Computed values

Task: estimate the r²SCAN result for Ba2YPoO6 in R-3.
Answer: local magnetic moment on Po 0.08 μ_B and local magnetic moment on O 0.10 μ_B

Q: What does r2SCAN+rVV10 give for C11H10Cl2N2NiO in P-1?
A: The local magnetic moment on Ni is 1.56 μ_B.

Q: What does r²SCAN give for orthorhombic LaYbO3 in Pnma?
A: The local magnetic moment on Yb is 0.93 μ_B.
Measurements on it find an ordered moment of 0.87 μB (for Yb, 1.5 K, neutron powder diffraction).

Task: estimate the r²SCAN result for CoPd5As in P4/mmm.
Answer: local magnetic moment on Co 2.46 μ_B

Q: What does r2SCAN+U+rVV10 give for Na2TlTiBr6 in P1?
A: The local magnetic moment on Ti is 0.89 μ_B.

Task: estimate the r²SCAN result for Hf3Fe4P4 in Immm.
Answer: local magnetic moment on Fe 2.14 μ_B

Task: estimate the r²SCAN result for Sc2HfNi9 in P6_3/mmc.
Answer: local magnetic moment on Sc -0.05 μ_B and local magnetic moment on Hf -0.04 μ_B

Task: estimate the r²SCAN result for BaAlF6 in R-3m.
Answer: local magnetic moment on F 0.16 μ_B